Computed values

At the r²SCAN+rVV10 level, the (110) surface of AgPb3 (P4/mmm) shows a surface energy σ of 0.59 J m-2. Experimentally, YAlO3 (perovskite, Pnma) has a density of 5.37 g/cm³ (single crystal). At the DFT-r2SCAN level, hexagonal YAlO3 (P63/mmc) shows a ρ_calc of 4.63 g/cm³, a decomposition energy ΔEd (compound minus competing phases) of 113 meV per atom and a cohesive energy of 6.77 eV atom⁻¹. At the r²SCAN with the gap of HSE06, with independent particles level, Rb2GdYS4 (R-3m, No. 166) shows a film extinction coefficient at 193 nm of 0.83 and a film n at 193 nm of 2.48. According to DFT-PBEsol, Pd2Ag11Zn7 (P4/mmm, No. 123) has a mean atomic volume of 15.4 A^3/atom. According to r²SCAN+U, Cu3TaO4 (I23, No. 197) has a net magnetic moment μ of 0.00 μB/atom. Experimentally, MgAl2S4 (Pnma) has a band gap of 4.14 eV (single crystal, 300 K, optical energy gap). According to DFT-HSE06, MgAl2S4 (Imma) has a calculated band gap of 4.16 eV. According to DFT-r2SCAN, ScTaO4 (scandium orthotantalate) (I41md, No. 109) has a calculated minimum direct band gap of 4.02 eV. According to DFT-r2SCAN, the (12-1) face of La3Ga5O12 (lanthanum gallium garnet) (Pm, No. 6) has a surface energy σ of 1.05 J m-2. At the r²SCAN+rVV10 level, Cu2ZnSnTe2Se2(111) (C2, No. 5) shows a surface energy σ of 0.51 J m-2. At the r²SCAN+rVV10 level, Cu2MgGeTe4 (I-42m) shows a lattice thermal conductivity κa at 300 K from r2SCAN BTE calculations of 6.68 W/m·K, a b-axis κl at T = 300 K obtained by solving the BTE with the r²SCAN functional of 6.68 W/m·K, a lattice thermal conductivity κL in the c direction at 300 K from the phonon BTE with the r2SCAN functional of 5.22 W/m·K, a Λ50 at 300 K (phonon BTE, r2SCAN) of 93.8 nm, a directionally averaged lattice thermal conductivity κl at 300 K for a monoisotopic composition (Peierls–Boltzmann equation, r2SCAN) of 6.31 W/m·K and a relative weight of four-phonon processes in the scattering of heat-conducting phonons at 300 K (r2SCAN Boltzmann transport) of 18.0 %. At the DFT-r2SCAN level, Ba2HgTe3 (Pnma) (temperature: 300) shows a lattice thermal conductivity κL in the c direction at 300 K from the phonon BTE with the r2SCAN functional of 0.44 W/m·K. According to DFT-r2SCAN, GaAl3As4 (I-42m, No. 121) has a maximum directional lattice thermal conductivity at 300 K from the Boltzmann transport equation with r2SCAN of 47.85 W/m·K. At the DFT-r2SCAN level, AlN (Fm-3m) (carriers: holes, per-atom: 0.1) shows a superconducting Tc at 0.1 holes/atom (r2SCAN) of 0.0 K, a r2SCAN-based critical temperature for superconductivity in anisotropic theory under p-type doping of 0.1 holes per atom of 0.0 K, an EPC constant λ at a p-type doping level of 0.1 holes/atom (r2SCAN) of 0.27 and an ω_log (r2SCAN, 0.1 holes/atom) of 44.2 meV. According to DFT-r2SCAN, CaTi2O2N2 (R-3m, No. 166) has a net magnetic moment μ of 0.00 μB/atom. According to DFT-r2SCAN, the (110) surface of YbNiSi2 (Cmcm) (no spin) has a WF of 3.23 eV. At the DFT-HSE06 level, Ag2Zn2ThSiO4(AsO4)2 (C2/c) shows a calculated minimum direct band gap of 3.09 eV.